First-principles data

Task: estimate the HSE06 result for Co4PtCu intermetallic in P-6 (remark: doubtful: it includes the strain energy of another functional's geometry).
Answer: formation enthalpy -0.07 eV/atom

Task: estimate the PBEsol result for NiH3 (nickel hydride) in Pm-3m.
Answer: volume 4.6 Å³/atom

Task: estimate the WC result for Cd3 Se2 Te3 Zn2 in R3m.
Answer: electron effective mass m* 0.06 m_0

Q: What does r2SCAN+D3(BJ) give for Mo3 S2 Te4 in P3m1 (P = 4.5 GPa)?
A: The dilatation ΔV/V is -8.015 %.

Task: estimate the LDA result for Co5Pd4 in I4/mmm.
Answer: magnetization M 1.16 μ_B/atom

Q: What does r2SCAN give for NbCrN in P4/nmm (+1.6% biaxial strain in the (100) plane)?
A: The volume is 11.3 Å³/atom.
When unstrained NbCrN (P4/nmm) is measured, the volume is 11.36 Å³/atom (diffraction).

Q: What does PBEsol give for CoAu5 intermetallic in P4/mmm?
A: The wavenumber of the lowest-lying optical phonon at the Brillouin zone centre (negative if imaginary) is 40.06 1/cm.

Q: What does optB86b-vdW give for Mg4CdZnS6 (magnesium cadmium zinc sulfide) in P2/m (P = 8 GPa)?
A: The mh* (harmonic average over directions) is 0.712 m_0.

Task: estimate the MGGAC result for Mg3Cd2ZnS6 in P3m1.
Answer: electron effective mass m* 0.30 m_0

Task: estimate the TASK result for NaMnO2 in P-1 (on the lattice of AgMnO2).
Answer: magnetization M 0.00 μ_B/atom

Q: What does HSE06 give for GdInS2 (gadolinium indium sulfide) in R-3m?
A: The electron effective mass m* is 0.96 m_0.

Q: What does LDA give for Al1 Bi2 In5 P4 in P3m1 (in the In5AlP4Sb2 lattice)?
A: The computed band gap Eg is 0.00 eV.